When a (001)-oriented surface of face-centered cubic Ag (12.4 Å film) is calculated with RPBE+D3 (remark: doubtful: it includes the strain energy of another functional's geometry), the E_surf is 1.29 J/m^2. When Ag (Fm-3m) is measured, the mean surface energy is 1.14 J/m² (crystal-vapor).
When Sb_Se× (next to 3 Ge) in rhombohedral GeSb₂Se₂Te₂ (R3m) (28-atom cell) is calculated with rev-vdW-DF2, the mean outward NN displacement Δr around the defect is 0.034 Å and the maximum host-atom displacement is 0.189 Å.
We ran LAK on Sn_Al in trigonal ScAlSe₃ (P3m1) (1 in 7) and found that its net spin magnetisation per cell is 1 μ_B and its largest local magnetic moment (spin contribution) is 0.180 μ_B.
When a (100)-oriented surface of tetragonal ordered Hf₀.₅Ti₀.₅O₂ (I4̄m2) (5.8 Å film) is calculated with PET-OMAD-S (machine-learned potential), the E_surf is 0.87 J/m^2.
We ran r2SCAN+SOC on a (110)-oriented surface of cubic Au (Fm3̄m) (10.1 Å film) and found that its N(E) within ~0.2 eV of E_F is 0.317 states/eV per atom.
We ran PBE on Ni_Si× in orthorhombic CoNi₃Si₈ (Fmmm) (24-atom cell) and found that its N(E) within ~0.4 eV of E_F is 0.308 states/eV per atom.
When a (111)-oriented surface of cubic Mn₃Ge (Pm3̄m) (6.2 Å film) is calculated with PBEsol, the E_surf is 2.10 J/m^2.
We ran r2SCAN on orthorhombic AgTlTe (Pnma) and found that its length of lattice vector a is 8.788 Å, its unit-cell edge length b is 4.908 Å and its unit-cell parameter c is 7.929 Å. Experimentally, AgTlTe (Pnma) has a = 8.775, b = 4.867, c = 7.763 Å (diffraction, on the paper's own axes).
We ran PBE on FeNi4 (C2/m) and found that its N(E) within ~0.2 eV of E_F is 1.262 states/eV per atom, its spin polarization near E_F is -73.67 % and its largest local magnetic moment (spin contribution) is 2.704 μ_B.
When Ti substituting for Nb (site 1 of 2) in Ta3Nb2VC3 (P3m1) (1 in 8) is calculated with PBEsol, the length of lattice vector a is 3.067 Å, the unit-cell parameter c is 14.54 Å, the ⟨d⟩ from the doped site to its 3 NNs is 2.134 Å and the relative change in volume per atom is -0.391 %.
We ran r2SCAN on a (112̄0)-oriented surface of rhombohedral Si₂CGe (R3m) (3.4 Å film) and found that its theoretical E_g (direct) is 1.100 eV.
When a (001)-oriented surface of monoclinic Co₅Pt (P2/m) (6.1 Å film) is calculated with PBEsol, the vacuum work function is 5.21 eV.
When a (112̄0)-oriented surface of trigonal IrCoNiSi₆ (P3m1) (7.7 Å film) is calculated with PBEsol, the vacuum work function is 4.92 eV.
We ran r2SCAN on a (112̄0)-oriented surface of CuPt-ordered GaP₀.₅As₀.₅ (R3m) (4.0 Å film) and found that its E_surf is 0.62 J/m^2.
When a two-dimensional (2D) nanosheet of rhombohedral Sb₂Te₃ (R3̄m) (2 layers) is calculated with MACE-MPA-0+D3(BJ) (machine-learned potential), the cleaving energy is 0.51 J/m^2.
We ran PBEsol on a sheet of CuTe and found that its length of lattice vector a is 3.179 Å, its unit-cell edge length b is 3.950 Å and its height difference Δz between the highest and lowest atoms is 3.836 Å.
When a (101)-oriented surface of CuAl2-type Ta₂Ni (I4/mcm) (5.7 Å film) is calculated with PBE, the N(E) within ~0.2 eV of E_F is 1.183 states/eV per atom.
We ran PET-OMAD-S (machine-learned potential) on trigonal Au₃Cu₂BiIn₂Sn (P3m1) and found that its highest Γ-point phonon frequency of the simulation cell is 167.1 cm^-1.
When a (112̄0)-oriented surface of hexagonal CrNbC₂ (P6̄m2) (7.3 Å film) is calculated with r2SCAN (remark: doubtful), the E_surf is 2.80 J/m^2.
We ran r2SCAN+D3(BJ) on WMoSe4 (Pmmn) and found that its atomic volume is 20.5 Å3/atom.
When monoclinic SnSe₂O₆ (P2₁/c) is calculated with PBE (remark: doubtful: it includes the strain energy of another functional's geometry), the enthalpy of formation is -0.99 eV atom⁻¹.
When the (010) surface of Cd3ZnSe4 (Cm) (4.2 Å film) is calculated with HSE06@PBE, the theoretical E_g (direct) is 3.115 eV.
We ran PBE on orthorhombic ordered Mg₀.₂₅Zn₀.₅Hg₀.₂₅Se (Pmm2) (remark: doubtful) and found that its orientationally averaged effective hole mass (harmonic average) is 0.594 m0.
When orthorhombic ordered Hf₀.₂Zr₀.₈N (Immm) is calculated with PBEsol, the atomic volume is 11.7 Å3/atom.